Simulation summary

DFT-PBEsol gives Al3PAs2 [P3m1] a mh* (harmonic average over directions) of 0.267 m0.

SCAN predicts that α-cristobalite silicon(IV) oxide [P43212] has a calculated minimum direct energy gap of 6.289 eV. Measurements on SiO2 (P42/mnm) find an optical gap of 8.75 eV (single crystal, 290 K, optical absorption threshold).

DFT-PBEsol predicts that SnSiO4 [C2] has an atomic volume of 17.8 Å3/atom.

CHGNet 0.3.0 (machine-learned potential) gives Cs2NaScF6 [Fm-3m] an isotropic shear modulus μ (Hill approximation) of 12.24 GPa, a Young's modulus E in the Hill approximation of 32.12 GPa, an elastic tensor component C11 of 38.43 GPa, an elastic tensor component C12 of 23.52 GPa, an elastic tensor component C44 of 17.07 GPa and a Poisson's ratio (Hill) of 0.312.

MACE-MPA-0 (machine-learned potential) predicts that BiSb (bismuth antimonide) [R3m] (remark: doubtful: it relaxed to a cell whose proportions differ from the given one's by over 8%; without LO-TO splitting) has a top zone-centre optical mode of 132 cm⁻¹.

Stillinger-Weber (force field) predicts that Cd6S5Se [P3m1] (remark: without LO-TO splitting) has a top zone-centre optical mode of 379 cm⁻¹.

DFT-PBE gives Al3P2Sb [P3m1] (using the Ga3P2Sb cell parameters) (remark: without LO-TO splitting) a top zone-centre optical mode of 423 cm⁻¹.

DFT-PBEsol predicts that Ga4Br7 [R-3m] ((0001) biaxial strain, ε = +1.5%) has an atomic volume of 31.2 Å3/atom.